compound, symmetry, system, method, remark, result, lab value
orthorhombic NbTaCN, Pmm2, "H_i^{0} center, 32-atom supercell, elemental reference states", PET-OMat-S (machine-learned potential), -, defect formation energy 0.33 eV, -
rhombohedral Sc2CO, R-3m, -, DFT-PBEsol, -, formation energy from the elements -2.00 eV/atom, -
WCoSi4, P4/mmm, "Al substituting for Co, 1 in 4", SevenNet-0 (machine-learned potential), -, energy of substitution 1.85 eV, -
ZrSeS, -, nanosheet, HSEsol, doubtful, EA 4.97 eV, -
rhombohedral MnCdSSe, R3m, -, DFT-PBEsol, -, average DOS within approximately ±0.4 eV of the Fermi level 0.181 states/eV per atom; max. atomic spin moment m_s 4.131 μB, -
monoclinic ZnMgSi2N4, P21, "C_N center (site 4 of 4), 12.5% C substitution", DFT-PBE, -, net spin magnetic moment per cell 1 μB; max. atomic spin moment m_s 0.322 μB, -
monoclinic Ga4In3As7, Cm, "Ga_In^{0} center (site 2 of 3), 42-atom supercell", DFT-HSE06, -, theoretical largest energy gap near the Fermi level 0.260 eV; theoretical gap between the highest occupied and lowest unoccupied levels 0.260 eV, -
polar orthorhombic zirconium oxide (100), -, t_film = 10.5 Å, DFT-PBEsol, -, slab thickness d between the centres of the outermost atoms 9.796 angstrom, -
cubic strontium hafnate, -, -, DFT-PBEsol, -, theoretical VBM–CBM gap 3.69 eV, band gap = 6.1 eV (cubic perovskite)
trigonal In2PSb, P3m1, "Sb_P^{0} center, 36-atom supercell", DFT-PBE, -, mean outward NN displacement Δr around the defect 0.198 angstrom; max. displacement of host atoms 0.215 angstrom, -
orthorhombic Si5C, Imm2, "C_i^{0} center, 30-atom cell, Si-rich growth conditions", DFT (LDA), doubtful: it includes the strain energy of another functional's geometry, defect formation energy 1.18 eV, -
wurtzite indium(III) nitride (10-10), P63mc, t_film = 9.2 Å, DFT-PBEsol, -, theoretical VBM–CBM gap 0.32 eV, bulk InN (P63mc): band gap = 0.7 eV (photoluminescence)
fluorite-type PtAl2, Fm-3m, "neutral Pt vacancy, 24-atom cell", DFT-r2SCAN, -, average DOS within approximately ±0.4 eV of the Fermi level 0.368 states/eV per atom, -
trigonal Zn5MgO6, P31m, -, PBE+D3, -, hole effective mass m_h* harmonically averaged over directions 0.590 m_0, -
rhombohedral SnPbSSe (11-20), R3m, t_film = 6.4 Å, DFT-PBE, -, EA 3.91 eV, -
monoclinic NaNCO, Cm, -, DFT-PBE, -, volume 14.9 Å3/atom, -